W-V compound WV2 (space group Fd-3m) by MACE-MPA-0 (machine-learned potential) → shear modulus (Hill average) 100.7 GPa, Young's modulus (Hill average) 262.0 GPa, elastic constant C11 341.0 GPa, elastic constant C12 158.7 GPa, elastic constant C44 107.6 GPa, Poisson's ratio (Hill average) 0.301
rock-salt NaF (space group Fm-3m) by LDA → shear modulus (Hill average) 37.08 GPa, Young's modulus (Hill average) 92.63 GPa, elastic constant C11 135.0 GPa, elastic constant C12 24.77 GPa, elastic constant C44 28.29 GPa; vs expt.: shear modulus = 31.4 GPa (298 K, ultrasonic pulse superposition), Young's modulus = 79.01 GPa (single crystal), C11 = 97 GPa (NaCl type, single crystal, 300 K), C12 = 24.2 GPa (cubic, single crystal, 298 K), C44 = 28.22 GPa (cubic, single crystal, 300 K)
Ga2PN (space group P-4m2) by PET-OMAD-S (machine-learned potential) → shear modulus (Hill average) 65.89 GPa, Young's modulus (Hill average) 165.8 GPa, elastic constant C11 225.5 GPa, elastic constant C12 37.33 GPa, elastic constant C13 84.21 GPa, elastic constant C33 167.8 GPa
tantalum niobium silicide TaNbSi2 (space group P-6m2) by PET-MAD-S 1.6 (machine-learned potential) (remark: doubtful: the cell is unstable against strain in DFT) → shear modulus (Hill average) 41.53 GPa, Young's modulus (Hill average) 111.2 GPa, elastic constant C11 200.2 GPa, elastic constant C12 108.3 GPa, elastic constant C13 7.63 GPa, elastic constant C33 398.9 GPa
Co-Al compound CoAl3 (space group P4/mmm) by PET-OMAD-S (machine-learned potential) → shear modulus (Hill average) 39.89 GPa, Young's modulus (Hill average) 106.5 GPa, elastic constant C11 239.2 GPa, elastic constant C12 65.06 GPa, elastic constant C13 53.96 GPa, elastic constant C33 163.9 GPa
delafossite CuInO2 by PBEsol → shear modulus (Hill average) 36.57 GPa, Young's modulus (Hill average) 100.6 GPa, elastic constant C11 178.7 GPa, elastic constant C12 79.53 GPa, elastic constant C13 108.9 GPa, elastic constant C33 336.7 GPa
MoGeSi (space group Fdd2) by PBEsol → shear modulus (Hill average) 100.6 GPa, Young's modulus (Hill average) 257.4 GPa, Drude plasma energy (mean over directions) 2.228 eV, resistivity times mean free path, ρλ (mean over directions) 36.93 10⁻¹⁶ Ω m², Poisson's ratio (Hill average) 0.279, longitudinal speed of sound in a polycrystal 6.508 km/s
B1 NaBr by PET-OMAD-S (machine-learned potential) → shear modulus (Hill average) 12.31 GPa, Young's modulus (Hill average) 30.83 GPa, elastic constant C11 44.69 GPa, elastic constant C12 8.74 GPa, elastic constant C44 9.52 GPa, Poisson's ratio (Hill average) 0.252; vs expt.: shear modulus = 11 GPa (cubic, polycrystal, 293 K), Young's modulus = 29.26 GPa (NaCl structure, polycrystal, 298 K, Voigt-Reuss-Hill average of single-crystal constants, from single-crystal elastic constants), C11 = 48 GPa (4.2 K), C12 = 10.01 GPa (cubic, single crystal, 300 K), C44 = 10.15 GPa (single crystal, 298 K), Poisson's ratio = 0.26 (cubic, 293 K, polycrystal average from single-crystal data)
defect chalcopyrite HgAl2Te4 by PBEsol → shear modulus (Hill average) 17.39 GPa, Young's modulus (Hill average) 43.81 GPa, elastic constant C11 44.88 GPa, elastic constant C12 19.41 GPa, elastic constant C13 25.02 GPa
Ta2NbB6 (space group R-3m) by PET-OMAD-S (machine-learned potential) → shear modulus (Hill average) 186.4 GPa, Young's modulus (Hill average) 452.6 GPa, highest zone-centre vibration of the computed cell 785.8 cm⁻¹, energy of mixing from TaB2 and NbB2 in the P6/mmm structure -4.758 meV/atom, Poisson's ratio (Hill average) 0.214, longitudinal speed of sound in a polycrystal 6.956 km/s
InAlNSb (space group R3m) by MACE-MPA-0 (machine-learned potential) → shear modulus (Hill average) 20.34 GPa, Young's modulus (Hill average) 55.01 GPa, elastic constant C11 80.29 GPa, elastic constant C12 44.68 GPa, elastic constant C13 52.52 GPa, elastic constant C33 109.9 GPa
zirconium hafnium carbide ZrHf2C3 (space group Immm) by PET-OMAD-S (machine-learned potential) → shear modulus (Hill average) 151.7 GPa, Young's modulus (Hill average) 371.1 GPa, Poisson's ratio (Hill average) 0.223, longitudinal speed of sound in a polycrystal 6.278 km/s, transverse speed of sound in a polycrystal 3.747 km/s, elastic Debye temperature 533.4 K